DFT results

According to MACE-MPA-0 (machine-learned potential), ordered HfZr0.75Ti0.25O [#8] has a VRH shear modulus G of 67.20 GPa, a Hill-averaged Young's modulus of 178.4 GPa, a highest Gamma-point phonon wavenumber of the calculated cell of 368.2 cm^-1, an energy of mixing ΔE_mix (reference states: HfTiO and HfZrO, both in space group P2/m) of 9.670 meV per atom, a ν (Hill average) of 0.327 and a longitudinal sound speed in the polycrystalline material of 5.143 km s⁻¹.
At the SevenNet-l3i5+D3(BJ) (machine-learned potential) level, Ba2SrNb2O8 [#166] (remark: doubtful: the cell and its end members may not have kept one structure) shows an energy of mixing ΔE_mix (reference states: Ba3Nb2O8 and Sr3Nb2O8, both in space group R-3m) of 17.80 meV per atom.
According to HSE06 hybrid DFT, substitutional Ga on the Si site (Ga_Si) (site 2 of 3) in Mg9Si5 [#176] (1 in every 10 substituted) has a substitutional energy of 0.28 eV.
At the DFT-LDA level, a (010) film of Y2IrGe (about 8 Å thick (on the ordered crystal's own axes), with Ni for the outermost Ir) shows a work function φ of 3.26 eV.
According to DFT (PBEsol), zinc-blende InSb [F-43m] has a volume per atom of 34.7 Å3/atom. As measured, it has a volume of 34.12 Å³/atom (diffraction).
According to PET-MAD-S 1.6 (machine-learned potential), WPtAu [#129] has a volume per atom of 16.3 Å3/atom.
At the GAM level, RhPd4 [R-3m] shows a calculated band gap of 0.00 eV.
At the OFR2 level, a (110)-oriented surface of ordered Mg0.8Zn0.2Ag [#123] (slab thickness = 9.2 Å) shows a work function φ of 4.11 eV.
According to r2SCAN meta-GGA, Ba2Sr8Mg [C2/m] has a volume per atom of 54.1 Å3/atom.
According to r²SCAN+D3(BJ)-ATM, Ti6N5 [#12] has an electronic DOS in a window of about ±0.4 eV centered on the Fermi energy of 0.405 states/eV per atom.
According to HSE06 hybrid DFT, the (101) surface of HfTa4Nb5 [P4/mmm] (12.9 Å film) has a work function φ of 3.69 eV.
At the DFT (PBEsol) level, substitutional H on the O site (H_O) (next to 2 Mo and 2 Ni) in Ni2Mo3O8 [#186] (1 in every 16 substituted) (remark: doubtful: the moment doesn't fit the electron count, so bands are partly filled on this k-mesh) shows a net magnetic moment of the simulation cell (spin only) of 4.384 μ_B and a highest spin moment of any atom of 1.458 μ_B.
At the WC level, the (11-20) surface of Mn2Rh3Ge [P-3m1] (8.5 Å film) (remark: doubtful: it includes the strain energy of another functional's geometry) shows a surface energy σ of 2.14 J/m^2.
At the HISS level, a (101)-oriented surface of ordered Hf0.8Zr0.2Co [#123] (slab thickness = 9.2 Å) shows a calculated band gap of 0.00 eV.
At the DD-RSH-CAM level, LiSrP [#194] shows a calculated maximum bandgap in the neighbourhood of the Fermi energy of 2.236 eV and a calculated energy of the lowest unoccupied state relative to the highest occupied state of 2.236 eV.
At the r²SCAN+D3(BJ)-ATM level, a 2D sheet of NbVS5 [#11] (layer count 2) shows a work function φ of 4.93 eV.
According to r2SCAN meta-GGA, Ru3CuAl4 [#123] has an enthalpy of formation of -0.67 eV atom⁻¹.
According to vdW-DF3-opt2, a (001)-oriented surface of SrCa2Te3 [#71] (slab thickness = 6.8 Å) has an E_vac − E_CBM of 3.51 eV.
At the DFT (PBEsol) level, a (11-20)-oriented surface of HgIn4P4S [#160] (slab thickness = 8.3 Å) shows a surface energy σ of 0.58 J/m^2.
According to SevenNet-l3i5 (machine-learned potential), substitutional Sb on the P site (Sb_P) in wurtzite indium monophosphide (1 in every 18 substituted) has a substitutional energy of 0.35 eV.
At the DFT (PBEsol) level, Zr3Nb3Sn2Pb [#189] shows a volume per atom of 20.9 Å3/atom.
According to HSE06 hybrid DFT, substitutional I on the Te site (I_Te) (site 1 of 5) in ordered Mg0.25Cd0.5Zn0.25Te [#5] (1 in every 16 substituted) (remark: doubtful: it includes the strain energy of another functional's geometry) has a substitutional energy of 1.38 eV.
At the HSE06 hybrid DFT level, Ni substituting for Si in La4Si2Sb [I-42d] (1 in 8) shows a substitutional energy of 1.62 eV.
According to r²SCAN+rVV10, a neutral Nb monovacancy (V_Nb) (8-fold site) in Nb8Pd [#139] (27 atoms per supercell) has an electronic DOS in a window of about ±0.4 eV centered on the Fermi energy of 0.941 states/eV per atom.